Experiment gives InTe (P63/mmc) a band gap of 1.8 eV (film, 2 layers, scanning tunnelling spectroscopy). At the HSE06 level, InTe (indium monotelluride) (P6_3/mmc) shows a theoretical band gap of 0.84 eV. At the PBEsol level, HfTaMoSi6 (P2) shows an average volume per atom of 14.5 Å³/atom. According to AM05, SnSi2CGe2 (I-4m2) has an average DOS within approximately ±0.2 eV of the Fermi level of 0.262 states/eV per atom. At the HSE06@PBE level, Zn2SSe (P-4m2) shows a theoretical E_g^dir of 2.503 eV. According to LDA, CuAl5 (R-3c) (remark: doubtful: it includes the strain energy of another functional's geometry) has a ΔE_f of 0.03 eV atom⁻¹. At the PBEsol level, rock-salt LuBi (Fm-3m) (-0.8% uniaxial strain along [111]) shows an average volume per atom of 28.7 Å³/atom. In the lab, unstrained SiC (P3m1) shows a volume of 10.35 Å³/atom (diffraction). At the MACE-MPA-0 (machine-learned potential) level, 14H-SiC (P3m1) (-1.5% biaxial strain in the (10-10) plane) shows an average volume per atom of 10.3 Å³/atom. Experimentally, Nb2O5 (α) has an electron mass of 4 m_e (oxygen-deficient, n-type, Seebeck effect). According to r2SCAN, Nb2O5 (niobium(V) oxide) (Cmmm) (-1% uniaxial strain along [001]) (remark: doubtful) has a m_e* of 0.41 mₑ. Measurements on Ru (P63/mmc) find a volume of 13.57 Å³/atom (diffraction). At the PBE level, hcp Ru (P63/mmc) shows an average volume per atom of 13.8 Å³/atom. According to PBE+U, GdSmB12 (P4/mmm) has a ΔE_f of -0.43 eV atom⁻¹. At the PBE level, ScHfZr3AlN2 (P3m1) shows an electronic density of states at the Fermi level N(E_F) of 0.569 states/eV per atom. Measurements on FeF2 (amorphous) find a saturation moment per atom of 1.3 μB (film, approximate; saturated at high field, below 21 K, magnetization). At the rSCAN level, rutile FeF2 (P42/mnm) (+2% biaxial strain in the (001) plane) shows a magnetization M of 0.00 μB per atom.